DFT results

1. LiRhF6 (R-3): DFT (PBE) volume per atom 13 Å³/atom; vs experiment: volume 12.33 Å³/atom (diffraction)
2. CdB<sub>2</sub>I<sub>8</sub> (P-3m1): HSE06@PBE computed E<sub>g</sub>^dir 1.321 eV
3. CoRu (R-3m), on the lattice of CoFe: DFT (PBEsol) (remark: doubtful) N(E) within ~0.2 eV of E<sub>F</sub> 1.152 states/eV per atom
4. BaSrZr2O6 (R3m): HSEsol computed E<sub>g</sub>^dir 4.692 eV